Task: estimate the PBE+D3(BJ) result for wurtzite copper(I) chloride.
Answer: volume per atom 19.4 Å3/atom
In the lab, it shows a volume of 21.25 Å³/atom (diffraction).

Q: What does GLLB-SC give for Sc2Ge2Te5 (P-3m1)?
A: The calculated min. direct gap is 1.204 eV.

Q: What does LDA give for CaCo5HfNi5 (Cmm2, No. 35)?
A: The magnetization M is 0.61 μB per atom.

Q: What does PBEsol give for Ag3In3SbSn (Pmm2, No. 25) (-1.2% uniaxial strain along [010])?
A: The a-axis length is 4.387 angstrom, the b is 5.897 angstrom, the cell parameter along the c axis is 7.092 angstrom, the volumetric mass density is 8.222 g/cm^3, the average nearest-neighbour interatomic distance is 2.887 angstrom and the shortest Ag–neighbor distance in the first coordination shell is 2.821 angstrom.

Task: estimate the r²SCAN result for TiNi4Al (F-43m).
Answer: calculated E_gap 0.00 eV

Task: estimate the SevenNet-l3i5 (machine-learned potential) result for GeHfO4 (Cmmm, No. 65) (-1.6% uniaxial strain along [001]).
Answer: E(ε) − E(0) 2.927 meV/atom and applied uniaxial stress (σ > 0 for tension) -5.245 GPa

Task: estimate the revPBE result for trirutile-type magnesium tantalate.
Answer: conduction-band effective mass 1.68 m_e

Task: estimate the PBE result for AlHf4N3 (P63/mmc, No. 194) (+1.5% biaxial strain in the (0001) plane).
Answer: strain perpendicular to the (0001) plane -1.073 %

Task: estimate the SevenNet-0 (machine-learned potential) result for AlGaInScSe6 (R3, No. 146).
Answer: arithmetic mean of the Voigt and Reuss shear moduli 15.28 GPa, E_VRH 42.23 GPa, single-crystal elastic constant C11 90.08 GPa, single-crystal elastic constant C12 60.66 GPa, single-crystal elastic constant C13 40.79 GPa and single-crystal elastic constant C33 78.55 GPa

Q: What does optB86b-vdW give for CoGe4Ni2Pd (Pm, No. 6) (-0.75% uniaxial strain along [100])?
A: The density of states N(E) averaged over approximately E_F ± 0.2 eV is 0.316 states/eV per atom.

Q: What does WC give for Sr3As4 (Fdd2) (remark: doubtful: it includes the strain energy of another functional's geometry)?
A: The E_f is -1.06 eV/atom.

Task: estimate the PBE result for Ba2TiPbO6 (P4/mmm) (at 5 GPa).
Answer: volume change -3.562 %

Q: What does PBEsol give for CdO7Zn6 (Imm2, No. 44) (+0.8% biaxial strain in the (010) plane)?
A: The calculated E_gap is 0.31 eV.

Task: estimate the PBE0@PBE result for Ge2N2O (Cmc21, No. 36) (+1% biaxial strain in the (001) plane, other dimensions held).
Answer: calculated E_gap 4.89 eV

Task: estimate the PBEsol result for 21R-silicon carbide (R3m, No. 160) (+1.6% biaxial strain in the (0001) plane).
Answer: volume per atom 10.7 Å3/atom
Measurements on unstrained SiC (P3m1) find a volume of 10.34 Å³/atom (diffraction).

Q: What does PBE+D3(BJ) give for VSnSe2S2 (P3m1) (-3% uniaxial strain along [1-100])?
A: The magnetization M is 0.18 μB per atom.

Task: estimate the r²SCAN result for CdZn3S2Se2 (P3m1).
Answer: lowest zone-center optical phonon frequency (negative if imaginary) 35.37 1/cm

Q: What does GW (G₀W₀@PBE) give for Al2As2GaP (P3m1, No. 156)?
A: The calculated E_gap is 1.73 eV.

Task: estimate the PBEsol result for BaMgPCl (P4/nmm) (on the lattice of BaMgAsCl).
Answer: calculated E_gap 0.00 eV

Task: estimate the MACE-MPA-0+D3(BJ) (machine-learned potential) result for AlInO3 (R3c, No. 161).
Answer: bulk modulus B_0 173 GPa

Q: What does PBEsol+SOC give for gadolinium oxytelluride (I4/mmm, No. 139)?
A: The magnetization M is 2.78 μB per atom.

Q: What does HSEsol give for AlBInN3 (P3m1, No. 156) (on the lattice of GaAlBN3)?
A: The calculated min. direct gap is 2.767 eV.

Q: What does PBEsol give for tantalum phosphide (P-6m2, No. 187)?
A: The volume per atom is 15.5 Å3/atom.

Task: estimate the PET-OMat-S (machine-learned potential) result for NiCoC2O6 (R-3).
Answer: bulk modulus B_0 122 GPa

Task: estimate the PBEsol result for Ag3In (P-3m1).
Answer: E_f 0.03 eV/atom

Q: What does PBE+D3(BJ) give for ordered HfS0.5SeTe0.5 (Cm, No. 8) (remark: doubtful)?
A: The density of states N(E) averaged over approximately E_F ± 0.4 eV is 0.152 states/eV per atom.

Q: What does PBEsol give for Hf3O8Sn (P-4m2, No. 115) (remark: without LO-TO splitting)?
A: The highest-frequency Γ mode without LO–TO splitting is 682 1/cm.

Q: What does PBEsol give for hexagonal tungsten mononitride (P-6m2, No. 187)?
A: The volume per atom is 10.1 Å3/atom.
Measurements on it find a volume of 10.23 Å³/atom (diffraction).

Task: estimate the PBEsol result for InGaAsSb (Pmm2) (-0.75% biaxial strain in the (001) plane).
Answer: volume per atom 28.2 Å3/atom

Task: estimate the SCAN result for an isolated sheet of ordered W0.5Mo0.5S2 (-1.5% uniaxial strain along a shortest lattice vector).
Answer: electron affinity (EA) 4.23 eV

Q: What does PBEsol give for alpha-rhombohedral boron (+2.4% shear strain between [1-100] and [0001])?
A: The lowest zone-center optical phonon frequency (negative if imaginary) is 488.6 1/cm, the orientationally averaged electronic relative permittivity ε_r,∞ is 9.564 and the static refractive index n(0) averaged over directions is 3.092.
Experiment gives unstrained B (beta-rhombohedral, R-3m) an electronic permittivity of 8.4 (polycrystal, short-wavelength side of the 21 um absorption band). Experiment gives unstrained B (phase not stated) a refractive index of 3.2 (at 1000 nm).

Task: estimate the PBE0@PBE result for rock-salt LiCl (Fm-3m).
Answer: calculated min. direct gap 8.342 eV
In experiments on it, the band gap is 9.5 eV (rock-salt, approximate).